{"compound": "Ta-Co-Ni-Al compound TaCoNiAl5", "space_group": "Pmm2", "method": "optPBE-vdW", "formation enthalpy [eV per atom]": -0.34}
{"compound": "PbPd6Bi", "space_group": "P4/mmm", "method": "PBEsol", "formation enthalpy [eV per atom]": -0.27}
{"compound": "Pt-Ag-Ni-Al compound PtAgNi2Al4", "space_group": "Amm2", "method": "PBEsol", "formation enthalpy [eV per atom]": -0.58}
{"compound": "Fe3Al4", "space_group": "I4/mmm", "method": "r²SCAN+rVV10", "formation enthalpy [eV per atom]": -0.17}
{"compound": "BaMgO6TaY", "space_group": "F-43m", "method": "HSE06", "formation enthalpy [eV per atom]": -3.04}
{"compound": "Cl6CsGeSb", "space_group": "P312", "method": "MACE-MPA-0 (machine-learned potential)", "formation enthalpy [eV per atom]": -1.25}
{"compound": "Hf-Ti-Pd compound HfTiPd6", "space_group": "P4/mmm", "method": "PBEsol", "formation enthalpy [eV per atom]": -0.78}
{"compound": "S5SeZr3", "space_group": "P3m1", "method": "r²SCAN+D3(BJ)", "formation enthalpy [eV per atom]": -1.61}
{"compound": "Cu-Ni-Sn compound Cu2NiSn", "space_group": "P4/mmm", "measured": "Cu2NiSn (alloy, Fm-3m): formation enthalpy -56.39 kJ/mol, or -0.1461 eV/atom (298 K, tin solution drop calorimetry)", "method": "r2SCAN", "formation enthalpy [eV per atom]": 0.00}
{"compound": "Cu2SiTe3", "space_group": "Cm", "method": "SevenNet-0 (machine-learned potential)", "formation enthalpy [eV per atom]": -0.07}
{"compound": "zirconium copper germanide ZrCuGe", "space_group": "I4/mmm", "method": "PET-OMat-S (machine-learned potential)", "formation enthalpy [eV per atom]": -0.58}
{"compound": "magnesium cobalt zinc silicide MgCo2Zn3Si2", "space_group": "P3m1", "method": "r2SCAN", "formation enthalpy [eV per atom]": -0.20}
{"compound": "Sr-Pt-Pb compound SrPtPb", "space_group": "P213", "method": "HSE06", "remark": "doubtful: it includes the strain energy of another functional's geometry", "formation enthalpy [eV per atom]": -0.69}
{"compound": "Be3Cd3SeTe5", "space_group": "P3m1", "method": "r2SCAN", "formation enthalpy [eV per atom]": -0.48}
{"compound": "Zr-Pd-In compound ZrPd5In", "space_group": "P4/mmm", "method": "HSE06", "formation enthalpy [eV per atom]": -0.83}
{"compound": "lithium niobate-type MgO3Ti", "measured": "MgO3Ti (R-3): formation enthalpy -1572.6 kJ/mol (298.15 K, solution calorimetry)", "method": "PBEsol", "formation enthalpy [eV per atom]": -3.02}